DFT results

AM05 run on tetragonal ScRhAu2 (space group P4/mmm), [110] axis strained uniaxially by +1.5% finished: volume = 16 Å³ per atom
HSE06 run on wurtzite indium(III) phosphide (space group P6_3mc), uniaxial [11-20] strain of -2.4%, laterally clamped finished: calculated smallest direct gap = 1.461 eV, energy relative to the unstrained cell = 5.699 meV/atom, uniaxial stress, positive in tension = -3.010 GPa [experiment: InP (P63mc): band gap = 1.42 eV (nanostructure, 300 K, photoluminescence)]
r2SCAN+rVV10 run on monoclinic ZrSn2S2Se4 (space group C2/m) (remark: without LO-TO splitting) finished: highest zone-center phonon frequency = 307 cm⁻¹
PBEsol run on hexagonal BeZn2STe2 (space group P6_3mc) finished: volume = 23 Å³ per atom
PBEsol run on tetragonal AgIn5S4Se4 (space group P-42m) (remark: doubtful: the gap is so narrow that the bands may be inverted) finished: mean electron effective mass = 0.10 electron masses
PBEsol run on monoclinic CaSbO2Cl (space group P2_1/m) finished: hole mass (harmonic mean over directions) = 1.140 m_e, shear modulus (Hill average) = 22.16 GPa, Young's modulus (Hill average) = 57.70 GPa, Poisson's ratio (Hill average) = 0.302, longitudinal speed of sound in a polycrystal = 4.373 km/s
LDA run on TaNbW2 (space group Fm-3m) finished: calculated band gap = 0.0 eV
vdW-DF3-opt2 run on hexagonal zinc sulphide, sheared by +2.25% between the [1-100] and [0001] axes finished: energy relative to the unstrained cell = 0.835 meV/atom, shear stress = 0.607 GPa
HSE06 run on BaPtGe3 (space group I4mm) finished: density of states within about 0.2 eV of the Fermi level = 0.291 states/eV per atom
PET-OMAD-S (machine-learned potential) run on tetragonal ordered Mg0.25Hg0.5Zn0.25S (space group I-42m) (remark: without LO-TO splitting) finished: highest zone-center phonon frequency = 334 cm⁻¹
HSE06 run on orthorhombic ordered In0.25Al0.75P0.5As0.5 (space group Amm2), [100] axis strained uniaxially by +2.4% finished: calculated smallest direct gap = 2.031 eV
r2SCAN+D3(BJ) run on rhombohedral CaZnAsCl (space group R-3m) finished: lattice constant a = 4.117 Å, lattice constant c = 37.48 Å, density = 3.910 g/cm³, mean distance to the nearest neighbour = 2.618 Å